Simulation summary

When ordered Sc$_{0.8}$Al$_{0.2}$N [I4/mmm, No. 139] is calculated with HSE, the calculated electronic band gap is 1.07 eV.

We ran HSE06@PBE on the cesium gold antimonide Cs$_5$AuSb$_2$ [R-3m, No. 166] and found that its calculated electronic band gap is 1.31 eV.

We ran GW (G0W0@PBE) on ordered Hf$_{0.75}$Ti$_{0.25}$O$_2$ [P-43m, No. 215] and found that its calculated electronic band gap is 5.49 eV.

We ran PBEsol+D3 on ordered In$_{0.5}$Al$_{0.5}$P [P-4m2, No. 115] (+2% equibiaxial strain in (001)) and found that its calculated electronic band gap is 1.30 eV. In experiments on In0.5Al0.5P (zincblende random alloy, F-43m), the smallest direct gap is 2.6 eV (film, low-temperature optical absorption).

When ErReAg4 [F-43m] is calculated with r²SCAN, the calculated electronic band gap is 0.00 eV.

We ran GGA-PBE on SrHfCO [R3m] (-2.4% biaxial strain in the (0001) plane, other dimensions held) and found that its calculated electronic band gap is 0.72 eV.

We ran HSEsol on TeSe$_5$ [P2, No. 3] and found that its calculated electronic band gap is 0.69 eV.

We ran rev-vdW-DF2 on Re2WTaTe8 [Pm] and found that its calculated electronic band gap is 0.00 eV.

When cubic SrVO$_3$ (FM state) is calculated with HSE, the calculated electronic band gap is 0.00 eV.

When BaSnSO$_6$ [F-43m, No. 216] is calculated with GGA-PBEsol, the calculated electronic band gap is 0.00 eV.

When CdP$_2$SnS$_6$ [R3, No. 146] is calculated with HSE06@PBE, the calculated electronic band gap is 2.47 eV.

When the indium gallium aluminum oxide In$_2$GaAlO$_6$ [Cm, No. 8] (uniaxial ε_[010] = +2.25%, ε$_⊥$ = 0) is calculated with rSCAN, the calculated electronic band gap is 2.45 eV.